Calculated properties

Formula	Space group	Case	Theory	Remark	Average volume per atom [Å3/atom]	experimental value
MoWO5	Amm2	-	SevenNet-0 (machine-learned potential)	-	14.2	-
CuAlBi2P2	C2	-	DFT (PBEsol)	-	21.9	-
hexagonal CdSe	-	-	SCAN	-	28.7	volume 28.05 Å³/atom (diffraction)
CaCdC2O6	R-3	-	MACE-MPA-0 (machine-learned potential)	-	12.4	-
Si4C	C2/m	under 9 GPa pressure	DFT (PBEsol)	-	14.9	-
TiRuP	P-62m	-	DFT (PBEsol)	-	13.4	-
simple cubic Sn	-	-	DFT (PBE)	-	29.2	Sn (I41/amd): volume 27.05 Å³/atom (diffraction)
In2Ga2NSb3	R3m	-	revPBE	-	29.0	-
cubic BaSnO3	Pm-3m	under uniaxial strain of -0.5% in the [111] direction	rigid-ion Morse (force field)	-	14.0	unstrained BaSnO3 (Pm-3m): volume 13.87 Å³/atom (diffraction)
B1 ScN	-	-	DFT (LDA)	-	10.9	volume 11.46 Å³/atom (diffraction)
Mn2FeNi9	Cmmm	-	MACE-MPA-0 (machine-learned potential)	-	11.3	-
ordered Ta0.5Nb0.5MoAs2	Pm	(001) biaxial strain, ε = -1.2%	DFT (PBE)	-	17.0	-
Mg4HfN4	P-43m	-	r²SCAN+rVV10	-	12.9	-
ordered SnSe0.5Te0.5	R-3m	-	DFT (PBE)	-	30.7	-
zinc-blende GaAs	-	-	rSCAN	-	22.7	volume 22.59 Å³/atom (diffraction)
CuPt-type In0.5Ga0.5As	-	(0001) biaxial strain, ε = -1%	DFT (PBE)	-	26.4	-
NaBiTe2	P3m1	-	DFT (PBE)	-	41.9	-
orthorhombic tridymite (SiO2)	C2221	-	PET-OMat-S (machine-learned potential)	-	15.6	volume 15.08 Å³/atom (diffraction)
ordered Mg0.75Zn0.25O	R-3m	under uniaxial strain of -0.5% in the [0001] direction	rigid-ion Morse (force field)	-	9.4	-
ZrNbB4	P6/mmm	-	PET-OMAD-S (machine-learned potential)	-	9.5	-
zinc-blende AlP	F-43m	(111) biaxial strain, ε = +0.8%	DFT (PBEsol)	-	20.8	-
NiSiAs	F-43m	-	SevenNet-0 (machine-learned potential)	-	14.8	-
beta-Cu2HgI4	I-42m	(100) biaxial strain, ε = +1.2%	DFT (r2SCAN)	-	33.7	unstrained Cu2HgI4 (I-42m): volume 32.45 Å³/atom (diffraction)
ordered Mg0.5Zn0.5	P-6m2	-	PBE+D4	-	18.1	-
rhombohedral MoS2	-	(0001) biaxial strain, ε = +1.5%	GFN1-xTB (tight binding)	doubtful: it relaxed to a cell whose proportions differ from the given one's by over 8%	18.2	unstrained MoS2 (R3m): volume 17.68 Å³/atom (diffraction)
GaInNAs	R3m	at 3 GPa	rVV10	-	18.3	-
half-Heusler ScPdSb	F-43m	(110) biaxial strain, ε = +2.25%	SevenNet-l3i5+D3(BJ) (machine-learned potential)	-	21.1	-
LiCu	Pm-3m	-	SevenNet-0 (machine-learned potential)	-	12.6	-
MnFeP2S6	C2	under uniaxial strain of +1.5% in the [010] direction	rev-vdW-DF2	-	19.1	-
TiLi2Al	Fm-3m	-	SevenNet-l3i5 (machine-learned potential)	-	15.1	-
InBN2	P-4m2	-	PET-OMAD-S (machine-learned potential)	-	9.9	-
SrCa6Si	P4/mmm	-	DFT (PBEsol)	-	34.7	-